crystal  space group  case  functional  remark  result  experiment
ordered Ga0.6Al0.4As  No. 8  Zn_{Ga} center (site 1 of 3), sublattice concentration 1/9  MS2  doubtful: it includes the strain energy of another functional's geometry  substitution energy 0.9 eV  -
Ge2 Hf1 Si2 Ti1  No. 22  Sc_{Hf} center, with 12.5% scandium  PBE  -  density of states within about 0.4 eV of the Fermi level 0.362 states/eV per atom  -
La1 Rh1 Si3  No. 107  (100) slab, 4.2 Å thick film  r²SCAN  -  surface energy 1.3 J/m²  -
In2Ga3PAs4  Cm  neutral As vacancy (site 4 of 4), 30-atom cell  PBEsol  doubtful  net spin moment of the cell 0.303 μB; largest spin moment on one atom 0.027 μB  -
Li1 Zn3  No. 194  Ag_{Zn} center, with 8.33% silver  r²SCAN  -  lattice constant a 5.455 Å; lattice constant c 4.355 Å; mean distance from the doped site to its 12 nearest neighbours 2.722 Å; change in volume per atom 1.810 %  -
ordered Sn0.1Ge0.9  No. 160  Sn_{Ge}× center (site 3 of 9), supercell of 30 atoms, under tin-rich conditions  PBEsol  -  formation energy 0.2 eV  -
In1 N4 Sc2 Y1  No. 119  Zr_{Y} center, sublattice concentration 1/4  PBE  doubtful: it includes the strain energy of another functional's geometry  substitution energy -0.3 eV  -
lithium metagermanate  No. 36  F_{O} center (4-fold site), sublattice concentration 1/18  HSE06@PBE  -  theoretical widest gap near the Fermi level 2.642 eV; theoretical gap between filled and empty levels 1.592 eV; net spin moment of the cell 1 μB; largest spin moment on one atom 0.209 μB  undoped Li2GeO3 (Cmc21): optical gap = 6.0 eV